First-principles data

According to PET-OMat-S (machine-learned potential), the Ca-Au-Bi compound CaAuBi (No. 129) has an isotropic shear modulus μ (Hill approximation) of 9.83 GPa, a Young's modulus (Voigt–Reuss–Hill average) of 27.20 GPa, a c11 of 58.50 GPa, a c12 of 16.74 GPa, a c13 of 36.18 GPa and a c33 of 67.01 GPa.
At the SevenNet-0+D3(BJ) (machine-learned potential) level, YSeF (yttrium fluoroselenide) (No. 12) shows an isotropic shear modulus μ (Hill approximation) of 22.09 GPa, a Young's modulus (Voigt–Reuss–Hill average) of 59.48 GPa and a Poisson's ratio (Voigt–Reuss–Hill average) of 0.346.
According to GGA-PBEsol, the cesium mercury phosphide Cs4HgP2 (No. 166) has an isotropic shear modulus μ (Hill approximation) of 6.42 GPa, a Young's modulus (Voigt–Reuss–Hill average) of 16.77 GPa, a c11 of 24.21 GPa, a c12 of 10.10 GPa and a c13 of 7.00 GPa.
According to PET-MAD-S 1.6 (machine-learned potential), Y5NbZn6 (Immm) has an isotropic shear modulus μ (Hill approximation) of 25.12 GPa, a Young's modulus (Voigt–Reuss–Hill average) of 67.27 GPa, a Poisson's ratio (Voigt–Reuss–Hill average) of 0.339, an isotropic aggregate VP of 4.127 km/s, a vt (polycrystal) of 2.037 km/s and a Debye temperature derived from elastic moduli of 245.8 K.
According to PET-MAD-S 1.6 (machine-learned potential), ZnTiN2 (I41/amd) has an isotropic shear modulus μ (Hill approximation) of 114.2 GPa, a Young's modulus (Voigt–Reuss–Hill average) of 288.6 GPa, a c11 of 386.0 GPa, a c12 of 197.8 GPa, a c13 of 136.2 GPa and a c33 of 222.8 GPa.
At the EAM (force field) level, the Co-Pd-Pt-Fe compound Co2PdPtFe8 (No. 12) shows an isotropic shear modulus μ (Hill approximation) of 76.96 GPa, a Young's modulus (Voigt–Reuss–Hill average) of 203.8 GPa, a Poisson's ratio (Voigt–Reuss–Hill average) of 0.324, an isotropic aggregate VP of 5.383 km/s, a vt (polycrystal) of 2.748 km/s and a Debye temperature derived from elastic moduli of 403.1 K.
At the PET-MAD-S 1.6 (machine-learned potential) level, AuS (gold monosulfide) (No. 14) shows an isotropic shear modulus μ (Hill approximation) of 20.85 GPa, a Young's modulus (Voigt–Reuss–Hill average) of 54.31 GPa, a Poisson's ratio (Voigt–Reuss–Hill average) of 0.303, an isotropic aggregate VP of 2.843 km/s, a vt (polycrystal) of 1.512 km/s and a Debye temperature derived from elastic moduli of 182.8 K.
According to PET-OMat-S (machine-learned potential), ThSi2-type yttrium disilicide has an isotropic shear modulus μ (Hill approximation) of 23.72 GPa, a Young's modulus (Voigt–Reuss–Hill average) of 64.91 GPa, a c11 of 105.7 GPa, a c12 of 81.32 GPa, a c13 of 67.01 GPa and a c33 of 101.1 GPa.
According to MACE-MPA-0 (machine-learned potential), CoTa2Ge2 (C2/m) has an isotropic shear modulus μ (Hill approximation) of 62.79 GPa, a Young's modulus (Voigt–Reuss–Hill average) of 171.3 GPa, a Poisson's ratio (Voigt–Reuss–Hill average) of 0.364, an isotropic aggregate VP of 4.856 km/s, a vt (polycrystal) of 2.246 km/s and a Debye temperature derived from elastic moduli of 304.7 K.
At the PET-MAD-S 1.6+D3(BJ) (machine-learned potential) level, Cl7ScSe (No. 1) shows an isotropic shear modulus μ (Hill approximation) of 6.05 GPa, a Young's modulus (Voigt–Reuss–Hill average) of 15.30 GPa and a Poisson's ratio (Voigt–Reuss–Hill average) of 0.265.
At the MACE-MPA-0 (machine-learned potential) level, CaMg6La (P-6m2) shows an isotropic shear modulus μ (Hill approximation) of 5.80 GPa, a Young's modulus (Voigt–Reuss–Hill average) of 16.32 GPa, a c11 of 33.19 GPa, a c12 of 32.41 GPa, a c13 of 15.96 GPa and a c33 of 69.03 GPa.
According to PET-MAD-S 1.6 (machine-learned potential), the zirconium niobium silicide Zr3Nb5Si8 (No. 6) has an isotropic shear modulus μ (Hill approximation) of 104.6 GPa, a Young's modulus (Voigt–Reuss–Hill average) of 259.5 GPa, a Poisson's ratio (Voigt–Reuss–Hill average) of 0.240, an isotropic aggregate VP of 7.012 km/s, a vt (polycrystal) of 4.099 km/s and a Debye temperature derived from elastic moduli of 536.5 K.
At the MACE-MPA-0 (machine-learned potential) level, ordered LaTa0.5Nb0.5O4 (No. 3) shows an isotropic shear modulus μ (Hill approximation) of 54.76 GPa, a Young's modulus (Voigt–Reuss–Hill average) of 144.2 GPa, a Poisson's ratio (Voigt–Reuss–Hill average) of 0.317, an isotropic aggregate VP of 5.535 km/s, a vt (polycrystal) of 2.865 km/s and a Debye temperature derived from elastic moduli of 395.2 K.
At the PET-OMAD-S (machine-learned potential) level, ordered PtIn0.2Al0.8 (No. 123) (remark: doubtful: the cell is unstable against strain in DFT) shows an isotropic shear modulus μ (Hill approximation) of 17.00 GPa, a Young's modulus (Voigt–Reuss–Hill average) of 49.28 GPa, a c11 of 177.3 GPa, a c12 of 167.0 GPa, a c13 of 134.4 GPa and a c33 of 237.8 GPa.
At the MACE-MPA-0 (machine-learned potential) level, Cu2GeTe4Zn (No. 39) shows an isotropic shear modulus μ (Hill approximation) of 17.33 GPa, a Young's modulus (Voigt–Reuss–Hill average) of 45.98 GPa, a highest zone-center phonon frequency of the computed cell of 192.9 1/cm, a total energy with respect to the I-42m-ordered phase of 3.590 meV/atom, a Poisson's ratio (Voigt–Reuss–Hill average) of 0.327 and an isotropic aggregate VP of 3.445 km/s.
At the PET-OMat-S (machine-learned potential) level, the Ti-Ta-Mn compound Ti2TaMn (No. 139) shows an isotropic shear modulus μ (Hill approximation) of 58.98 GPa, a Young's modulus (Voigt–Reuss–Hill average) of 157.1 GPa, a c11 of 221.4 GPa, a c12 of 153.8 GPa, a c13 of 101.6 GPa and a c33 of 242.3 GPa.
According to CHGNet 0.3.0 (machine-learned potential), MnP-type WP (Pnma) has an isotropic shear modulus μ (Hill approximation) of 26.50 GPa, a Young's modulus (Voigt–Reuss–Hill average) of 75.29 GPa, a Poisson's ratio (Voigt–Reuss–Hill average) of 0.421, an isotropic aggregate VP of 3.995 km/s, a vt (polycrystal) of 1.477 km/s and a Debye temperature derived from elastic moduli of 203.8 K. In experiments on it, the Debye temperature is 472 K (single crystal, calorimetric, low-temperature specific heat).
According to MACE-MPA-0+D3(BJ) (machine-learned potential), the magnesium niobium oxide Mg3Nb2O8 (No. 12) has an isotropic shear modulus μ (Hill approximation) of 52.91 GPa, a Young's modulus (Voigt–Reuss–Hill average) of 136.7 GPa, a Poisson's ratio (Voigt–Reuss–Hill average) of 0.291, an isotropic aggregate VP of 6.619 km/s, a vt (polycrystal) of 3.591 km/s and a Debye temperature derived from elastic moduli of 520.5 K.
At the PET-OMat-S (machine-learned potential) level, the Pd-Fe compound Pd3Fe (No. 194) shows an isotropic shear modulus μ (Hill approximation) of 42.30 GPa, a Young's modulus (Voigt–Reuss–Hill average) of 115.8 GPa, a c11 of 218.8 GPa, a c12 of 119.5 GPa, a c13 of 99.25 GPa and a c33 of 245.2 GPa.
According to MACE-MPA-0 (machine-learned potential), the manganese ruthenium silicide MnRu4Si3 (No. 139) (cell parameters taken from MnRu4Ge3) has an isotropic shear modulus μ (Hill approximation) of 95.80 GPa, a Young's modulus (Voigt–Reuss–Hill average) of 244.3 GPa, a Poisson's ratio (Voigt–Reuss–Hill average) of 0.275, an isotropic aggregate VP of 6.138 km/s, a vt (polycrystal) of 3.418 km/s and a Debye temperature derived from elastic moduli of 472.9 K.
At the PET-MAD-S 1.6 (machine-learned potential) level, the Hf-In-Bi compound Hf6InBi (No. 200) (cell parameters taken from Ti6InBi) shows an isotropic shear modulus μ (Hill approximation) of 77.24 GPa, a Young's modulus (Voigt–Reuss–Hill average) of 205.5 GPa, a c11 of 372.7 GPa, a c12 of 116.3 GPa, a c44 of 54.34 GPa and a Poisson's ratio (Voigt–Reuss–Hill average) of 0.330.
At the PET-OMat-S (machine-learned potential) level, the Rh-Pt-Al compound RhPtAl2 (No. 123) shows an isotropic shear modulus μ (Hill approximation) of 78.32 GPa, a Young's modulus (Voigt–Reuss–Hill average) of 206.1 GPa, a c11 of 271.8 GPa, a c12 of 129.5 GPa, a c13 of 156.7 GPa and a c33 of 245.6 GPa.
According to PET-OMat-S (machine-learned potential), MnFe5Tl4 (P4/mmm) (remark: doubtful: it relaxed to a cell whose proportions differ from the given one's by over 8%) has an isotropic shear modulus μ (Hill approximation) of 19.42 GPa, a Young's modulus (Voigt–Reuss–Hill average) of 53.04 GPa, a c11 of 100.2 GPa, a c12 of 56.70 GPa, a c13 of 57.77 GPa and a c33 of 66.53 GPa.
At the PET-OMat-S (machine-learned potential) level, the yttrium manganese nickel silicide Y2Mn3NiSi4 (No. 115) shows an isotropic shear modulus μ (Hill approximation) of 78.39 GPa, a Young's modulus (Voigt–Reuss–Hill average) of 196.9 GPa, a c11 of 212.1 GPa, a c12 of 100.4 GPa, a c13 of 93.57 GPa and a c33 of 210.7 GPa.